## BiSnS in C2/m, P = 1.5 GPa
r2SCAN+rVV10 results
density of states within about 0.2 eV of the Fermi level: 0.211 states/eV per atom

## CuYSi in P4/nmm, P = 6 GPa
HSE06 results
density of states within about 0.2 eV of the Fermi level: 0.257 states/eV per atom

## Mn₂B in I4/mcm, P = 2 GPa
SCAN results
density of states within about 0.2 eV of the Fermi level: 0.772 states/eV per atom

## Al₅Rh in P4/mmm
PBEsol results
density of states within about 0.2 eV of the Fermi level: 0.357 states/eV per atom

## Ga₂SnTi₅O₂ in Amm2
SCAN+rVV10 results
density of states within about 0.2 eV of the Fermi level: 0.500 states/eV per atom

## Pt3Pd4 in R3, on the lattice of Pt3Ni4
PBEsol results
density of states within about 0.2 eV of the Fermi level: 1.507 states/eV per atom
shear modulus (Hill average): 126.6 GPa
Young's modulus (Hill average): 351.1 GPa
elastic constant C11: 734.0 GPa
elastic constant C12: 434.2 GPa
elastic constant C13: 393.9 GPa

## Al₄CuAg₂ in R3̄m
HLE17 results
density of states within about 0.2 eV of the Fermi level: 0.306 states/eV per atom

## Sr2Au6Pb in Fm-3m
TPSS results
density of states within about 0.2 eV of the Fermi level: 0.318 states/eV per atom

## CuZnGa2 in Cmcm, -3% biaxial strain in the (010) plane, other dimensions held
PBEsol results
density of states within about 0.2 eV of the Fermi level: 0.254 states/eV per atom
energy relative to the unstrained cell: 18.45 meV/atom
mean in-plane stress, positive in tension: -6.758 GPa

## RhPtW₆ in P4/mmm, ε = +2% along [001], all other strain components zero
PBEsol results
density of states within about 0.2 eV of the Fermi level: 0.899 states/eV per atom
energy relative to the unstrained cell: 7.308 meV/atom
uniaxial stress, positive in tension: 7.663 GPa

## Al₃Co₂W₃ in P6̄2m
HSE06 results
density of states within about 0.2 eV of the Fermi level: 0.393 states/eV per atom

## ZrW2MoSi4 in C2/m
rMS-RPBEl results
density of states within about 0.2 eV of the Fermi level: 0.507 states/eV per atom

## Os₂LaGe₂ in I4/mmm
r²SCAN results
density of states within about 0.2 eV of the Fermi level: 0.496 states/eV per atom
shear modulus (Hill average): 68.30 GPa
Young's modulus (Hill average): 175.3 GPa
elastic constant C11: 227.5 GPa
elastic constant C12: 87.13 GPa
elastic constant C13: 99.05 GPa

## B₂Al₂NP₃ in P3m1
WC results
density of states within about 0.2 eV of the Fermi level: 0.133 states/eV per atom

## Zr₂SiC in P6₃/mmc, ε_biax = +0.5% in the (0001) plane
AM05 results
density of states within about 0.2 eV of the Fermi level: 0.366 states/eV per atom

## ReMo₂S₄Se₂ in P3m1
HSE06+D3(BJ) results
density of states within about 0.2 eV of the Fermi level: 0.262 states/eV per atom

## ZrRh6Ga in P4/mmm
WC results
density of states within about 0.2 eV of the Fermi level: 0.826 states/eV per atom

## IrSn2 in Fm-3m, +0.8% biaxial strain in the (001) plane
LAK results
density of states within about 0.2 eV of the Fermi level: 0.382 states/eV per atom
mean Fermi velocity: 8.354 10⁵ m/s

## AuFe₂Zr₃ in P4/mmm
BLYP results
density of states within about 0.2 eV of the Fermi level: 0.848 states/eV per atom

## Co₂Sr₂O₅ in P4/mmm
PBEsol+U+SOC results
density of states within about 0.2 eV of the Fermi level: 0.248 states/eV per atom
largest spin moment on one atom: 2.771 μB
largest orbital moment on one atom, in size: 0.482 μB
measured: SrCoO2.5 (Ima2): ordered moment 3.12 μB (for Co, give or take 0.13, the larger of two, on the octahedral site, at 10 K, by neutron diffraction, on a powder)

## Cr₃NbC₄ in Pm3̄m, ε_biax = -1% in the (001) plane
PBEsol results
density of states within about 0.2 eV of the Fermi level: 0.964 states/eV per atom
spin polarisation near the Fermi level: 38.86 %
largest spin moment on one atom: 0.912 μB
magnetocrystalline anisotropy (positive for an easy axis): 0.001 meV/atom
magnetocrystalline anisotropy per volume (positive for an easy axis): 0.010 MJ/m³
orbital moment of the most magnetic element: -0.011 μB

## Cd₃Sn₂STe₄ in C2/m
r²SCAN results
density of states within about 0.2 eV of the Fermi level: 0.114 states/eV per atom

## 1T-HfTe₂, applied [112̄0]–[0001] shear of +1.2%
r2SCAN+D3(BJ) results
density of states within about 0.2 eV of the Fermi level: 0.161 states/eV per atom
mean Fermi velocity: 3.652 10⁵ m/s
energy relative to the unstrained cell: 0.185 meV/atom
shear stress: 0.164 GPa

## Rh₄SrP₃ in P4/mmm
BLYP results
density of states within about 0.2 eV of the Fermi level: 0.408 states/eV per atom